DFT results

compound; space group; system; experiment; method; remark; result
Al6MoTi; No. 123; +1% uniaxial strain along [001]; -; GGA-PBE; -; "electronic DOS g(EF) 0.353 states/eV per atom; strain energy 1.075 meV per atom; uniaxial stress σ (positive in tension) 2.272 GPa"
Al2LaLuO6; No. 155; -1.2% biaxial strain in the (0001) plane; -; HSE06@PBE; -; computed band-gap energy 6.95 eV
Nb2CSn MAX phase; P63/mmc; -; -; r²SCAN; -; volume 15.9 Å³/atom
YScNi2Ga10; Pmmm; -; -; LDA; -; near-Fermi-level density of states (DOS, window half-width ≈ 0.4 eV) 0.360 states/eV per atom
O5PSb; No. 9; -; -; GGA-PBE; -; average Sb-site bond length (4 nearest neighbors) 1.920 Å
D022 Pd3Ta; I4/mmm; -; -; AM05; -; "near-Fermi-level density of states (DOS, window half-width ≈ 0.2 eV) 0.351 states/eV per atom; avg. Fermi velocity vF 5.366 10⁵ m/s"
IrCo9Al2; P-3m1; at 2.5 GPa; -; GGA-PBEsol; -; "near-Fermi-level density of states (DOS, window half-width ≈ 0.4 eV) 1.173 states/eV per atom; spin polarisation of the electronic states near the Fermi level -50.12 %; largest atomic spin magnetic moment 1.689 μB"
ordered Sc0.6In0.4N; No. 166; -3.6% uniaxial strain along [0001]; -; GGA-PBEsol; -; me* 0.64 m0
Al2IrRh; No. 123; -; -; GGA-PBE; -; "a-axis lattice constant 3.009 Å; cell length c 6.020 Å; density 10.64 g/cm^3; average nearest-neighbour interatomic distance 2.601 Å"
Co4NiPtRu2; No. 10; +3% biaxial strain in the (010) plane, other dimensions held; -; GGA-PBE; -; "near-Fermi-level density of states (DOS, window half-width ≈ 0.2 eV) 1.437 states/eV per atom; spin polarisation of the electronic states near the Fermi level -31.03 %; largest atomic spin magnetic moment 1.937 μB; average in-plane stress (tensile positive) 12.05 GPa"
NiSi2; Fm-3m; -; volume = 13.17 Å³/atom (diffraction); GGA-PBE; -; volume 13.4 Å³/atom
CuInO2 (copper indium oxide); No. 194; on the lattice of CuScO2; -; PET-MAD-S 1.6 (machine-learned potential); -; "Hill shear modulus 24.28 GPa; Young's modulus (Voigt–Reuss–Hill average) 69.80 GPa; C11 225.6 GPa; C12 118.4 GPa; C13 169.3 GPa; C33 428.1 GPa"
Bi2Ge2Te5; No. 160; -0.5% uniaxial strain along [1-100]; unstrained Bi2Ge2Te5 (trigonal, P-3m1): density = 7.28 g/cm³ (87 K, from X-ray cell); rev-vdW-DF2; -; "a-axis lattice constant 4.273 Å; cell length c 54.02 Å; density 6.983 g/cm^3; average nearest-neighbour interatomic distance 2.983 Å; shortest Bi–neighbor distance in the first coordination shell 3.049 Å; maximum first-shell bond length around bismuth 3.290 Å"
In3BAs4; Pm; +3% uniaxial strain along [010]; -; PET-OMat-S (machine-learned potential); -; volume 25.5 Å³/atom
BN; P-6m2; +3% biaxial strain in the (0001) plane, other dimensions held; -; rev-vdW-DF2; -; "average nearest-neighbour interatomic distance 1.493 Å; shortest B–neighbor distance in the first coordination shell 1.493 Å; maximum first-shell bond length around boron 1.493 Å"
C4In4Th; No. 87; -; -; GGA-PBEsol; -; "Hill shear modulus 54.80 GPa; Young's modulus (Voigt–Reuss–Hill average) 143.7 GPa; C11 205.4 GPa; C12 104.0 GPa; C13 56.59 GPa"
S6Sn2V; -; two-dimensional (2D) nanosheet, +2% biaxial strain in its plane; -; GGA-PBEsol; -; vacuum work function 6.07 eV
α-elemental iron; -; -; C12 = 136 GPa (bcc, single crystal, 298 K), C44 = 116 GPa (bcc, 250 K), ordered moment = 2.2 μB (for Fe, polarized neutron diffraction); GGA-PBEsol; -; "C12 175.9 GPa; C44 125.4 GPa; largest atomic spin magnetic moment 2.101 μB"
β-stannous selenide; No. 63; -1% biaxial strain in the (010) plane; -; rev-vdW-DF2; -; "maximum first-shell bond length around selenium 2.997 Å; strain perpendicular to the (010) plane 0.247 %"
TiGe2TaO6; Fm-3m; -; -; GGA-PBEsol; -; formation energy -1.99 eV atom⁻¹
ZnTe (zinc telluride); No. 216; -1.5% biaxial strain in the (001) plane; unstrained ZnTe (zinc blende, F-43m): band gap = 2.25 eV; GGA-PBE; -; computed direct band gap 1.125 eV
AlGaInSb3; No. 9; -; -; r²SCAN; -; formation energy -0.24 eV atom⁻¹
Zn3SSe2; Cmc21; -1.5% biaxial strain in the (100) plane; -; Stillinger-Weber (force field); -; volume 21.5 Å³/atom
Co2OS; No. 187; -; -; r²SCAN; -; avg. Fermi velocity vF 2.214 10⁵ m/s
Mg3Sb2; P-3m1; on the lattice of Mg3Bi2; unstrained Mg3Sb2 (P-3m1): shear modulus = 15.7 GPa (resonant ultrasound spectroscopy), Young's modulus = 41 GPa (approximate value); GGA-PBEsol; doubtful; "Hill shear modulus 14.10 GPa; Young's modulus (Voigt–Reuss–Hill average) 37.07 GPa; C11 61.91 GPa; C12 27.58 GPa; C13 14.81 GPa; C33 62.90 GPa"
MgInAlO4; Imma; -; -; MACE-MPA-0 (machine-learned potential); without LO-TO splitting; highest phonon wavenumber at q = 0 (without LO–TO splitting) 637 1/cm
BaCaTi2O6; P4/mmm; -2.4% biaxial strain in the (110) plane; -; rigid-ion Morse (force field); -; "strain energy 16.25 meV per atom; average in-plane stress (tensile positive) -9.288 GPa"
CuNi3; No. 139; -3% uniaxial strain along [110]; -; MEAM (force field); -; volume 11.0 Å³/atom
AuPdSn8; No. 21; -; -; PET-OMAD-S (machine-learned potential); -; "Hill shear modulus 12.04 GPa; Young's modulus (Voigt–Reuss–Hill average) 33.88 GPa; Poisson's ratio (Hill) 0.408; polycrystalline P-wave velocity 2.991 km s⁻¹; transverse sound velocity vt of the polycrystalline aggregate 1.181 km s⁻¹; Debye temperature from elastic wave velocities 137.9 K"
ordered SnHf0.5Ti0.5O3; No. 107; on the lattice of Pb2HfTiO6; -; GGA-PBEsol; -; "lowest optical phonon frequency at Γ (imaginary shown as negative) -92.39 1/cm; average high-frequency dielectric constant 7.149; direction-averaged n(0) 2.674"
As5GaIn5Sb; No. 8; -; -; MACE-MPA-0 (machine-learned potential); -; Debye temperature from elastic wave velocities 218.8 K
ZrSi4C3Ge2; P3m1; -; -; GGA-PBE; -; volume 14.4 Å³/atom